Calculated properties

With PET-MAD, in a cluster expansion on structures that the potential relaxed and DFT didn't, we obtain for Cu1 Rh4 Sc3 [R$\bar{3}$m, no. 166] (pair: Cu Sc) (remark: not scaled to DFT) an ordering energy from an MLIP-based cluster expansion, scaled to DFT of 17 meV atom⁻¹.
With r²SCAN, we obtain for Ga1 Zr1 [Fm$\bar{3}$m, no. 225] a theoretical bandgap of 0.0 eV.
Calculations on O9 Ti2 V4 [P$\bar{3}$c1, no. 165] with r²SCAN+U yield a highest magnetic moment on any atom of 1.85 μB, a saturation magnetic polarisation J$_{s}$ of 0.00 T and a lowest energy among non-FM spin configurations, referenced to FM of -83 meV per magnetic atom.
With r²SCAN, we obtain for antiperovskite Mn$_{3}$ZnN [Pm$\bar{3}$m, no. 221] an enthalpy of formation of -0.4 eV per atom.
With r²SCAN, we obtain for chlorine at an interstitial site in Mn4 Si7 [P$\bar{4}$c2, no. 116] an effective volume of one added chlorine atom of 25.2 Å3 and a change in the cell's net magnetic moment due to a single chlorine interstitial of 1 μB.
With r²SCAN+rVV10, we obtain for AgC6N5H4 [P-1] a magnetization M of 0.0 μB/atom.
With r²SCAN+rVV10, we obtain for aragonite-type SrCO$_{3}$ a volume of 13 Å³/atom. As measured, it has a volume of 12.84 Å³/atom (diffraction).
Calculations on the Ge2 Sc5 (111) surface [C2/c, no. 15] with PET-MAD yield a ΔE$_{ads}$ of undissociated NH$_{3}$ (relaxed and computed with an ML potential) of -1.22 eV.
With HSE06+D3, we obtain for Ba2 Si1 Te4 [P2$_{1}$/m, no. 11] a theoretical minimum vertical gap between the valence and conduction bands of 1.71 eV, a theoretical band gap in the presence of spin-orbit coupling of 1.49 eV, a mass density of 5.54 g/cm^3 and a formation energy ΔE$_{cp}$ relative to the most competing phases of 17 meV atom⁻¹. In experiments on it, the density is 5.2 g/cm³ (monoclinic, calculated from lattice parameters, X-ray).
With r²SCAN, we obtain for Co8 Ni23 Pd1 [P4/mmm, no. 123] a theoretical bandgap of 0.0 eV.
With RPBE, we obtain for the Ga2 Mg1 Zr1 (111) surface [P4/mmm, no. 123] a RPBE molecular adsorption energy of NH$_{3}$ of -0.61 eV.
Calculations on the C$_{2}$HN$_{7}$O$_{6}$ (13$\bar{1}$) surface [P2$_{1}$/c, no. 14] with r²SCAN+rVV10 yield a surface energy per unit area of 0.2 J m-2.